Calculated properties

HSE06 gives Cu5Ge (C2/m) a formation energy of -0.02 eV per atom.
r²SCAN+SOC gives In2B5N4As3 (Cm, no. 8) (remark: doubtful: it includes the strain energy of another functional's geometry) a formation energy of -0.08 eV per atom.
PET-OMat-S (machine-learned potential) gives NiCuAl2 (Fm-3m, no. 225) a formation energy of -0.44 eV per atom.
TM predicts that ordered Hg0.4Zn0.6Se (R3m, no. 160) (remark: doubtful: it includes the strain energy of another functional's geometry) has a formation energy of -0.38 eV per atom.
PBEsol predicts that Nb3MoSi2Ge2 (Pmm2, no. 25) has a formation energy of -0.31 eV per atom.
r²SCAN predicts that MgMoF6 (R-3) (remark: doubtful: it relaxed to a cell whose proportions differ from the given one's by over 8%) has a formation energy of -3.13 eV per atom.
MS-PBEl gives Li2ZnGeS2Se2 (C2, no. 5) a formation energy of -0.83 eV per atom.
PET-MAD-S 1.6 (machine-learned potential) predicts that NbMo3 (Immm, no. 71) has a formation energy of -0.06 eV per atom.
r²SCAN+D3(BJ) predicts that In2Se2S (Cm, no. 8) has a formation energy of -0.73 eV per atom.
LDA predicts that Sc4In3N7 (Immm) (remark: doubtful: it includes the strain energy of another functional's geometry) has a formation energy of -1.34 eV per atom.
r²SCAN gives CeIrSi3 (I4mm, no. 107) (remark: doubtful) a formation energy of -0.88 eV per atom.
PBEsol+D3 gives Li4AgCl5 (R-3m, no. 166) a formation energy of -1.88 eV per atom.
PBEsol gives GaSb (P42/mnm) a formation energy of -0.04 eV per atom. As measured, GaSb (F-43m) has a formation enthalpy of -41.9 kJ/mol.
PBEsol predicts that NaPVO4 (I-4) has a formation energy of -1.99 eV per atom.
HSE06 gives Mo2CP (P6_3/mmc, no. 194) a formation energy of -0.17 eV per atom.
HSE06 predicts that AgCu2Al4 (I4/mmm, no. 139) (remark: doubtful: it includes the strain energy of another functional's geometry) has a formation energy of 0.00 eV per atom.